Calculated properties

Compound & Space group & Case & Functional & Remark & Result & lab value \\
\hline
CdSnGe$_2$O$_7$ & No. 74 & - & PBEsol & - & calculated widest gap near the Fermi level 0.688 eV; calculated gap between filled and empty levels 0.688 eV & - \\
orthorhombic Ca$_3$Mn$_2$O$_7$ & No. 36 & - & LDA & not the ground state & calculated widest gap near the Fermi level 0.231 eV; calculated gap between filled and empty levels 0.231 eV & band gap 1.29 eV (polycrystal, 295 K, diffuse reflectance) \\
Pb$_2$SeTe & No. 31 & - & GW (G0W0@r²SCAN) & - & calculated band gap 1.0 eV & PbSe0.5Te0.5 (alloy, Fm-3m): band gap 0.3 eV (300 K, optical gap) \\
PtNi2Al3 & P4/mmm & Pb substituting for Al (14-fold site), 1 in 12 & LDA (VWN) & - & density of states within about 0.4 eV of the Fermi level 0.393 states/eV per atom & - \\
Sc2IrCo & Fm-3m & (110) surface, 4.4 Å film & PET-OMat-S (machine-learned potential) & - & surface energy 1.6 J/m2 & - \\
IrPTe & Pmn21 & (010) surface, 9.8 Å film & r2SCAN & - & mean distance to the nearest neighbour 2.420 Å; distance between the film's outermost nuclei 9.461 Å; shortest distance between two atoms 2.303 Å & - \\
Li$_2$MnTeO$_6$ & No. 5 & - & PBEsol+DMFT & - & largest lasting moment of a d shell in the paramagnet 2.963 μB; largest instantaneous moment of a d shell 3.167 μB & - \\
Hg$_2$ZnSe$_3$ & No. 156 & iodine dopant on a selenium site (I$_\text{Se}$) (next to 4 Hg), 1 in 12 & SG4 & doubtful & substitution energy 0.3 eV & - \\